Calculated properties

With PET-MAD-S 1.6 (machine-learned potential), we obtain for iron (Fm-3m, cubic) a v_L (polycrystal) of 6.878 km/s, a polycrystalline transverse sound velocity of 3.986 km/s and a Debye characteristic temperature from elastic data of 615.2 K. Measurements on Fe (Im-3m) find a longitudinal speed of sound of 5920 m/s (acoustic wave velocities), a transverse speed of sound of 3.26 km/s (polycrystal) and a Debye temperature of 477 K (compiled low-temperature limit).
With GFN1-xTB (tight binding), we obtain for diamond (carbon) a v_L (polycrystal) of 18.36 km/s, a polycrystalline transverse sound velocity of 11.91 km/s and a Debye characteristic temperature from elastic data of 2195 K. When it is measured, the longitudinal speed of sound is 18000 m/s, or 18 km/s (diamond, average value), the transverse speed of sound is 12.31 km/s (cubic, 298 K, quasi-isotropic) and the Debye temperature is 1860 K (diamond, 3-layer polytype, calorimetric, fitted where Cm = half of 3R).
With DFT (PBEsol), we obtain for hexagonal close-packed silver (initial structure: hcp) a v_L (polycrystal) of 3.909 km/s, a polycrystalline transverse sound velocity of 1.817 km/s and a Debye characteristic temperature from elastic data of 238.4 K. In the lab, Ag (Fm-3m) shows a longitudinal speed of sound of 3.78 km/s and a transverse speed of sound of 1610 m/s (298 K). In the lab, Ag (fcc, Fm-3m) shows a Debye temperature of 225 K.
With DFT (PBEsol), we obtain for Cu2O (Pn-3m) (remark: doubtful) a v_L (polycrystal) of 4.848 km/s, a polycrystalline transverse sound velocity of 0.830 km/s and a Debye characteristic temperature from elastic data of 121.6 K. In the lab, it shows a longitudinal speed of sound of 4.5 km/s (single crystal) and a Debye temperature of 188 K (cuprite, 298 K).
With PET-OMat-S (machine-learned potential), we obtain for rock-salt PbTe (Fm-3m) a v_L (polycrystal) of 2.782 km/s, a polycrystalline transverse sound velocity of 1.501 km/s and a Debye characteristic temperature from elastic data of 151.8 K. In experiments on PbTe (Fm-3m), the longitudinal speed of sound is 2910 m/s (rock-salt, ultrasonic), the transverse speed of sound is 1600 m/s (NaCl type) and the Debye temperature is 130 K (calorimetric, average over 20-260 K).
Calculations on hawleyite (cadmium sulfide) with PET-OMAD-S (machine-learned potential) yield a v_L (polycrystal) of 4.109 km/s, a polycrystalline transverse sound velocity of 1.837 km/s and a Debye characteristic temperature from elastic data of 211.8 K. Experiment gives CdS (P63mc) a Debye temperature of 215 K (from elastic constants, low-temperature limit, T = 0). Experiment gives CdS (hexagonal, point group 6mm, P63mc) a transverse speed of sound of 1800 m/s (single crystal, shear mode). Experiment gives CdS (wurtzite, P63mc) a longitudinal speed of sound of 4.24 km/s.
Calculations on SiGe (P6_3/mmc, hexagonal) with r2SCAN meta-GGA yield a v_L (polycrystal) of 5.201 km/s, a polycrystalline transverse sound velocity of 2.682 km/s and a Debye characteristic temperature from elastic data of 342.0 K.
With MACE-MPA-0 (machine-learned potential), we obtain for ZnFe2Se4 (Fd-3m, cubic) a v_L (polycrystal) of 4.042 km/s, a polycrystalline transverse sound velocity of 2.225 km/s and a Debye characteristic temperature from elastic data of 276.0 K.
With optB88-vdW, we obtain for antiperovskite Sr3PbO (Pm-3m, cubic) a v_L (polycrystal) of 4.040 km/s, a polycrystalline transverse sound velocity of 2.518 km/s and a Debye characteristic temperature from elastic data of 273.6 K.
Calculations on antifluorite magnesium stannide (fixed Mg2Pb cell) with WC yield a v_L (polycrystal) of 4.569 km/s, a polycrystalline transverse sound velocity of 2.753 km/s and a Debye characteristic temperature from elastic data of 304.0 K. In experiments on unstrained Mg2Sn (Fm-3m), the Debye temperature is 340 K (from elastic constants, from measured elastic constants).
Calculations on MgAg2 (Fd-3m, cubic) with EAM (force field) yield a v_L (polycrystal) of 4.113 km/s, a polycrystalline transverse sound velocity of 2.007 km/s and a Debye characteristic temperature from elastic data of 249.2 K.
With PET-MAD-S 1.6+D3(BJ) (machine-learned potential), we obtain for HfPtSi (F-43m, cubic) a v_L (polycrystal) of 4.728 km/s, a polycrystalline transverse sound velocity of 2.399 km/s and a Debye characteristic temperature from elastic data of 303.4 K.
With r2SCAN meta-GGA, we obtain for titanium arsenide (Fm-3m, cubic) a v_L (polycrystal) of 6.112 km/s, a polycrystalline transverse sound velocity of 3.467 km/s and a Debye characteristic temperature from elastic data of 443.7 K.
Calculations on wurtzite germanium carbide (starting from the wurtzite structure) with r2SCAN meta-GGA yield a v_L (polycrystal) of 8.322 km/s, a polycrystalline transverse sound velocity of 5.271 km/s and a Debye characteristic temperature from elastic data of 756.1 K.
With PET-OMAD-S (machine-learned potential), we obtain for sodium hexafluorophosphate (Fm-3m, cubic) a v_L (polycrystal) of 3.913 km/s, a polycrystalline transverse sound velocity of 2.035 km/s and a Debye characteristic temperature from elastic data of 273.6 K.
With PET-OMat-S (machine-learned potential), we obtain for L21 Co2MnGa a v_L (polycrystal) of 6.179 km/s, a polycrystalline transverse sound velocity of 3.406 km/s and a Debye characteristic temperature from elastic data of 500.4 K. In the lab, it shows a Debye temperature of 360 K (L21 full Heusler, single crystal, calorimetric, specific heat).
Calculations on C15 Pt2Y with PET-OMat-S (machine-learned potential) yield a v_L (polycrystal) of 4.175 km/s, a polycrystalline transverse sound velocity of 2.183 km/s and a Debye characteristic temperature from elastic data of 272.9 K.
With MACE-MPA-0 (machine-learned potential), we obtain for half-Heusler LaPtBi (F-43m) a v_L (polycrystal) of 3.352 km/s, a polycrystalline transverse sound velocity of 1.709 km/s and a Debye characteristic temperature from elastic data of 187.9 K.
With MACE-MPA-0 (machine-learned potential), we obtain for Na2MnF6 (Fm-3m) a v_L (polycrystal) of 3.270 km/s, a polycrystalline transverse sound velocity of 1.435 km/s and a Debye characteristic temperature from elastic data of 201.2 K.
With r2SCAN meta-GGA, we obtain for gallium phosphide (R-3m, rhombohedral) a v_L (polycrystal) of 6.209 km/s, a polycrystalline transverse sound velocity of 3.701 km/s and a Debye characteristic temperature from elastic data of 444.7 K. Measurements on GaP (F-43m) find a longitudinal speed of sound of 6.32 km/s (298 K) and a transverse speed of sound of 3.75 km/s. Measurements on GaP (sphalerite, F-43m) find a Debye temperature of 446 K.
With DFT (PBE), we obtain for B1 indium nitride a v_L (polycrystal) of 5.909 km/s, a polycrystalline transverse sound velocity of 3.408 km/s and a Debye characteristic temperature from elastic data of 478.5 K. In experiments on InN (P63mc), the Debye temperature is 660 K (calorimetric, fit over narrow temperature range, heat capacity Debye fit).
Calculations on In2Ga2AlN5 (C222) with PET-OMAD-S (machine-learned potential) yield a v_L (polycrystal) of 6.542 km/s, a polycrystalline transverse sound velocity of 3.501 km/s and a Debye characteristic temperature from elastic data of 498.6 K.
Calculations on TiPdSn (F-43m) (on the lattice of HfPdSn) with PET-MAD-S 1.6 (machine-learned potential) yield a v_L (polycrystal) of 4.549 km/s, a polycrystalline transverse sound velocity of 2.495 km/s and a Debye characteristic temperature from elastic data of 300.1 K.
Calculations on half-Heusler yttrium palladium bismuthide (F-43m, cubic) with DFT-LDA yield a v_L (polycrystal) of 4.020 km/s, a polycrystalline transverse sound velocity of 2.163 km/s and a Debye characteristic temperature from elastic data of 250.1 K.
With DFT (PBEsol), we obtain for Hf3VN4 (Pm-3m, cubic) (fixed Hf3TiN4 cell) a v_L (polycrystal) of 6.416 km/s, a polycrystalline transverse sound velocity of 3.773 km/s and a Debye characteristic temperature from elastic data of 561.4 K.
With PET-OMAD-S (machine-learned potential), we obtain for C15 CaAl2 a v_L (polycrystal) of 6.428 km/s, a polycrystalline transverse sound velocity of 3.826 km/s and a Debye characteristic temperature from elastic data of 457.8 K.
With PET-OMat-S (machine-learned potential), we obtain for copper ferrite (Fd-3m, cubic) a v_L (polycrystal) of 6.751 km/s, a polycrystalline transverse sound velocity of 3.317 km/s and a Debye characteristic temperature from elastic data of 499.6 K.
With PET-OMat-S (machine-learned potential), we obtain for TaRu3 (Pm-3m, cubic) a v_L (polycrystal) of 5.487 km/s, a polycrystalline transverse sound velocity of 2.895 km/s and a Debye characteristic temperature from elastic data of 392.6 K.
With DFT (PBEsol), we obtain for calcium hexaboride (Pm-3m, cubic) a v_L (polycrystal) of 10.36 km/s, a polycrystalline transverse sound velocity of 5.832 km/s and a Debye characteristic temperature from elastic data of 894.8 K. When CaB6 (Pm-3m) is measured, the Debye temperature is 1085 K.
With DFT (PBEsol), we obtain for SnSi7C8 (Pm, monoclinic) a v_L (polycrystal) of 10.46 km/s, a polycrystalline transverse sound velocity of 6.483 km/s and a Debye characteristic temperature from elastic data of 957.9 K.
With MACE-MPA-0 (machine-learned potential), we obtain for TiC (Fm-3m) (on the lattice of VC) a v_L (polycrystal) of 11.88 km/s, a polycrystalline transverse sound velocity of 6.939 km/s and a Debye characteristic temperature from elastic data of 1102 K. In the lab, unstrained TiC (Fm-3m) shows a longitudinal speed of sound of 10.03 km/s (298 K), a transverse speed of sound of 6.1 km/s (ceramic, 96% dense, pulse-echo ultrasonic) and a Debye temperature of 845 K (calorimetric).
With rigid-ion Morse (force field), we obtain for Ba2ZrTiO6 (Fm-3m, cubic) a v_L (polycrystal) of 6.840 km/s, a polycrystalline transverse sound velocity of 3.805 km/s and a Debye characteristic temperature from elastic data of 527.1 K.